Simulation summary

ZrO2 in Pca21
functional: PET-MAD-S 1.6+D3(BJ) (machine-learned potential)
volume: 11.3 Å³/atom
measured: volume = 11.28 Å³/atom (diffraction)

rhombohedral Li2TaNbO6 in R3
functional: MACE-MPA-0 (machine-learned potential)
volume: 11.0 Å³/atom

orthorhombic YGe3 in Cmcm
functional: PET-OMAD-S (machine-learned potential)
volume: 20.0 Å³/atom

rhombohedral LiNbO3 in R3m
functional: MACE-MPA-0 (machine-learned potential)
volume: 13.1 Å³/atom
measured: LiNbO3 (R3c): volume = 10.61 Å³/atom (293 K, diffraction)

trigonal InGaSSe in P3m1
functional: PET-OMAD-S+D3(BJ) (machine-learned potential)
volume: 23.8 Å³/atom

rhombohedral Ga2Al3AsSb4 in R3m
functional: GGA-PBEsol
volume: 27.7 Å³/atom

monoclinic AgPS3 in C2/m
functional: SevenNet-0 (machine-learned potential)
volume: 24.6 Å³/atom
measured: volume = 21.13 Å³/atom (diffraction)

fcc Ir in Fm-3m
functional: MACE-MPA-0 (machine-learned potential)
volume: 14.3 Å³/atom
measured: volume = 14.15 Å³/atom (diffraction)

trigonal Y2Ga4ScAlN8 in P3m1
functional: PET-MAD-S 1.6 (machine-learned potential)
volume: 13.2 Å³/atom

Mg6SbAs3 in R-3m
functional: GGA-PBEsol
volume: 24.6 Å³/atom

orthorhombic HfO2 in P21212
functional: GGA-PBEsol
volume: 10.6 Å³/atom
measured: HfO2 (P21/c): volume = 11.53 Å³/atom (diffraction)

W2TiVO8 in Cmmm
functional: MACE-MPA-0 (machine-learned potential)
remark: doubtful: it relaxed to a cell whose proportions differ from the given one's by over 8%
volume: 11.5 Å³/atom

monoclinic Al6P3Sb2As in Pm
functional: GGA-PBE
volume: 24.1 Å³/atom

defect chalcopyrite CdIn2Se4 in I-4
functional: r²SCAN
volume: 29.4 Å³/atom

orthorhombic NbHf3O8 in C222
functional: MACE-MPA-0 (machine-learned potential)
volume: 14.0 Å³/atom

trigonal Sr4Li4Al3Sn in P3m1
functional: GGA-PBEsol
volume: 27.6 Å³/atom